Computed values

With GLLB-SC, we obtain for Rb2ZnSnTe4 (I-42m) ([001] axis strained uniaxially by -0.5%) a calculated bandgap energy of 1.68 eV.
With r²SCAN, we obtain for In2AlAsSb2 (F222) (lattice fixed to that of In2AlPSb2) a calculated bandgap energy of 0.00 eV.
Calculations on AlCrRh4Ga2 (P4/mmm) (at 12 gigapascals) with r²SCAN yield a calculated bandgap energy of 0.00 eV.
With PBEsol, we obtain for paramelaconite (Cu4O3) ((110) in-plane biaxial strain of -1.6%) a calculated bandgap energy of 0.00 eV. Measurements on Cu4O3 (I41/amd) find a band gap of 1.5 eV (film, optical absorption).
With r²SCAN, we obtain for NiAg8In5 (Amm2) (at 5 gigapascals) a calculated bandgap energy of 0.00 eV.
With vdW-DF-C09, we obtain for CoNiSi (Pnma) (at 5 gigapascals) a calculated bandgap energy of 0.00 eV.
With r2SCAN+rVV10, we obtain for C8H9NO (P-1) a calculated bandgap energy of 3.69 eV.
With r2SCAN+rVV10+SOC, we obtain for C10H22MnN4O16P4 (P-1) a calculated bandgap energy of 2.85 eV.